Calculated properties

As measured, CrVO4 (Cmcm) has a volume of 11.38 Å³/atom (diffraction). DFT-HSE06 predicts that CrVO4 in Cc has a volume of 10 Å³ per atom. DFT-r2SCAN gives AgScIr2O6 in C2/m a volume of 15 Å³ per atom. DFT-HSE06 gives cubic NaCaAs in F$\bar{4}$3m a volume of 28 Å³ per atom. r2SCAN+rVV10 predicts that monoclinic Ti$_6$W$_7$S$_{26}$ in Cm (no spin) has a volume of 19 Å³ per atom. DFT-PBEsol gives tetragonal MnFeN$_2$ in P$\bar{4}$m2 a volume of 9 Å³ per atom. DFT-r2SCAN gives orthorhombic Ga$_2$SiO$_5$ in Pnma a volume of 11 Å³ per atom. DFT-r2SCAN gives orthorhombic FeGa$_2$ in Fddd a volume of 14 Å³ per atom. DFT-r2SCAN gives orthorhombic TaMoO$_4$ in Cmmm a volume of 12 Å³ per atom.